Simulation summary

rock-salt SrSe (Fm-3m), -2.4% uniaxial strain along [001]; SevenNet-0 (machine-learned potential); cell volume per atom 30.8 Å3/atom [lab value: unstrained SrSe (Fm-3m): volume = 30.23 Å³/atom (diffraction)]
barium dioxide (BaO2) (#62); PBEsol; cell volume per atom 16.3 Å3/atom [lab value: BaO2 (I4/mmm): volume = 16.33 Å³/atom (diffraction)]
ordered Ga0.2Al0.8As (#8); GFN1-xTB (tight binding); cell volume per atom 22.1 Å3/atom
ordered Si0.5Sn0.5 (#186), external pressure of 2 GPa; GFN1-xTB (tight binding); cell volume per atom 26.7 Å3/atom
Cu2FeF6 (#136); PBE+U; cell volume per atom 12.3 Å3/atom
ZrNb5N6 (#155), under biaxial strain of +3% in the (10-10) plane; PBEsol; cell volume per atom 11.1 Å3/atom
In5P3As2 (R3m), +1.5% uniaxial strain along [0001]; PBEsol+D3; cell volume per atom 26.7 Å3/atom
TiNbO4 (#115); PBE; cell volume per atom 10.6 Å3/atom
BiFe2AlO6 (R3); PBE; cell volume per atom 11.3 Å3/atom
KO3Cl phase II (#160); r2SCAN; cell volume per atom 16.2 Å3/atom [lab value: KO3Cl (P21/m): volume = 17.05 Å³/atom (diffraction)]
PdCu7 (#25); PBEsol; cell volume per atom 11.9 Å3/atom
CdHgZnTe3 (#1), Cm ordering, 71% unlike pairs; Stillinger-Weber (force field); cell volume per atom 31.9 Å3/atom
Pb2Si4C5Ge (#156); r2SCAN+rVV10; cell volume per atom 14.4 Å3/atom
LiAlPBr (#186); PBEsol; cell volume per atom 23.9 Å3/atom
TmCo9In2 (#194); PBE; cell volume per atom 13.8 Å3/atom
Mo2P3F3 (#65), external pressure of 3 GPa; PET-MAD-S 1.6 (machine-learned potential); cell volume per atom 19.7 Å3/atom